Computed values

BaSrHf2O6 [P4/mmm] by PBE (remark: doubtful) → harmonic average of the effective mass of holes over crystal directions 1.269 m_0
anatase HfO2 by SCAN (remark: doubtful) → harmonic average of the effective mass of holes over crystal directions 1.080 m_0
Sc2BiSbSe4Te2, nanosheet by PBEsol → harmonic average of the effective mass of holes over crystal directions 0.394 m_0
CaCd2P2 [P-3m1], at 6 GPa by r2SCAN → harmonic average of the effective mass of holes over crystal directions 0.218 m_0
In3GaAlN5 [Cm] by LDA → harmonic average of the effective mass of holes over crystal directions 0.658 m_0
LuNbO4 [Cmmm] by PBE → harmonic average of the effective mass of holes over crystal directions 3.674 m_0
GeMgO2 [P2_1/m] by PW91 → harmonic average of the effective mass of holes over crystal directions 1.069 m_0
Na2La2Si3O10 [I4/mmm], -2.4% biaxial strain in the (001) plane by r2SCAN → harmonic average of the effective mass of holes over crystal directions 1.163 m_0, elastic strain energy 15.77 meV/atom, average in-plane stress (tensile positive) -10.29 GPa
ordered Sn0.5Si0.5O2 [Pc], -2% biaxial strain in the (001) plane by LDA (remark: doubtful) → harmonic average of the effective mass of holes over crystal directions 2.477 m_0
Sn2PtS5Se [P3m1], +1% uniaxial strain along [0001] by PBE+D3(BJ) (remark: doubtful) → harmonic average of the effective mass of holes over crystal directions 1.195 m_0
Sb2O3 [Pccn], +1.5% biaxial strain in the (001) plane by PBEsol → harmonic average of the effective mass of holes over crystal directions 0.894 m_0, elastic strain energy 1.455 meV/atom, average in-plane stress (tensile positive) 1.180 GPa
Ba2TiZrO6 [P4/mmm], at 4.5 GPa by LDA (remark: doubtful) → harmonic average of the effective mass of holes over crystal directions 1.202 m_0
TaVO5 [Pmm2], +3% shear strain between [010] and [001] by LDA → harmonic average of the effective mass of holes over crystal directions 2.329 m_0
TlCdLaMoO6 [F-43m] by LDA → harmonic average of the effective mass of holes over crystal directions 1.216 m_0
ordered Ga0.6Al0.4N [R3m], -0.75% biaxial strain in the (0001) plane by PBEsol → harmonic average of the effective mass of holes over crystal directions 0.552 m_0, elastic strain energy 1.841 meV/atom, average in-plane stress (tensile positive) -3.500 GPa
K4CuAgP2 [C2/m], +1.5% biaxial strain in the (100) plane, other dimensions held by PBEsol → harmonic average of the effective mass of holes over crystal directions 1.747 m_0, elastic strain energy 1.695 meV/atom, average in-plane stress (tensile positive) 0.759 GPa
β-Ge3N4 by PBEsol → harmonic average of the effective mass of holes over crystal directions 6.216 m_0
Sn3ZnO4, sheet by PBE → harmonic average of the effective mass of holes over crystal directions 4.085 m_0
LiInTe2 [I4/mcm] by PBE → harmonic average of the effective mass of holes over crystal directions 0.448 m_0
InBN2 [R3m] by r2SCAN → harmonic average of the effective mass of holes over crystal directions 0.366 m_0
zinc-blende SiGe [F-43m], +1.5% biaxial strain in the (001) plane, other dimensions held by WC → harmonic average of the effective mass of holes over crystal directions 0.101 m_0
defect chalcopyrite HgGa2Se4, -2% biaxial strain in the (110) plane by GLLB-SC → harmonic average of the effective mass of holes over crystal directions 0.289 m_0
cubic CsPbBr3 [Pm-3m], +1.5% biaxial strain in the (001) plane, other dimensions held by LAK → harmonic average of the effective mass of holes over crystal directions 0.233 m_0, average in-plane stress (tensile positive) 0.794 GPa [lab value: unstrained CsPbBr3 (Pnma): hole mass 0.26 m_e (angle-resolved photoelectron spectroscopy)]
KCr3O8 [C2/m] by PBE (remark: doubtful) → harmonic average of the effective mass of holes over crystal directions 2.540 m_0